formula; space group; system; functional; remark; result; experiment
InAlSb2; P-4m2; +1.6% uniaxial strain parallel to [001]; PBE+D4; -; V/N 32 Å³ per atom; -
NiCuAl2; P2/m; -; EAM (force field); doubtful: it relaxed to a cell whose proportions differ from the given one's by over 8%; V/N 14 Å³ per atom; -
GaAl3PSb3; Cm; -; HSE06@PBE; -; calculated lowest direct band-gap energy E_dir 1.025 eV; -
TaWS4; -; sheet, +2.4% biaxial strain in its plane; GGA-PBE; -; electron work function 5.9 eV; -
ZrSn3S6Te2; Cm; -; PET-OMAD-S (machine-learned potential); without LO-TO splitting; highest optical phonon frequency at Γ 328 cm⁻¹; -
VRuSi; F-43m; -; GGA-PBEsol; -; ΔEf -0.3 eV atom⁻¹; -
FeTaS4; P-6m2; -; PBE+D3(BJ); -; V/N 17 Å³ per atom; -
chalcopyrite AgInS2; I-42d; -; DFT-LDA; doubtful: the gap is so narrow that the bands may be crossed or inverted; calculated lowest direct band-gap energy E_dir 0.117 eV; band gap = 1.87 eV (chalcopyrite, 300 K)
LaBiAl2O6; P4/nbm; -; MACE-MPA-0 (machine-learned potential); -; "highest Γ-point phonon frequency of the simulation cell 711.2 cm⁻¹; total-energy difference E − E(ordered I-42m) 1.103 meV/atom"; -
hexagonal ditantalum nitride; P-31m; -; GGA-PBEsol; -; V/N 13 Å³ per atom; -
DyTiSi; P4/nmm; -; MACE-MPA-0 (machine-learned potential); -; lowest Γ-point phonon frequency excluding acoustic modes (imaginary reported as negative) 92.27 cm⁻¹; -
La2AgZn; P4/mmm; -; BLYP; -; "density of electronic states g(E) within roughly 0.2 eV on either side of the Fermi level 1.108 states/eV per atom; average Fermi velocity 2.935 10⁵ m/s"; -
GeBi2P2I2; R-3m; -; vdW-DF-cx; -; V/N 29 Å³ per atom; -
low quartz (silica); -; (11-20)-plane biaxial strain: +2%; BKS (force field); -; V/N 13 Å³ per atom; unstrained SiO2 (P3221): volume = 12.56 Å³/atom (298 K, diffraction)
lead titanate; Pm-3m; lattice parameters set to PbSnO3 values; WC; -; calculated electronic band gap 1.6 eV; -
yttrium chromite; Pnma; magnetic moments reversed on every other (001) plane; HSE06 hybrid DFT; -; magnetic moment per atom 0.0 μB/atom; -
Al2B3N3P2; Cm; P = 10 GPa; HSE03; -; calculated lowest direct band-gap energy E_dir 2.090 eV; -
Cr3Ni9Al4; P4/mmm; -; GGA-PBE; -; magnetic moment per atom 0.7 μB/atom; -
SnSSe; -; sheet, +1.2% biaxial strain in its plane; GGA-PBEsol; -; "strain energy 2.905 meV/atom; average in-plane stress (tensile positive) 0.976 N/m"; -
CaCu2Ge2; I4/mmm; -; PET-OMat-S (machine-learned potential); -; V/N 18 Å³ per atom; -
wurtzite magnesium telluride; -; P = 3 GPa; GGA-PBE; -; "lowest Γ-point phonon frequency excluding acoustic modes (imaginary reported as negative) 31.90 cm⁻¹; orientationally averaged electronic relative permittivity εr,∞ 5.528"; -
W2Ag; Fmmm; -; GGA-PBE; -; longest center-to-vertex distance in the W coordination polyhedron 3.278 Å; -
K2AgFeF6; Fm-3m; +1% uniaxial strain parallel to [111]; GGA-PBE; not the ground state; magnetic moment per atom 0.5 μB/atom; -
TaTiSi; F-43m; -; MACE-MPA-0 (machine-learned potential); -; ΔEf 0.5 eV atom⁻¹; -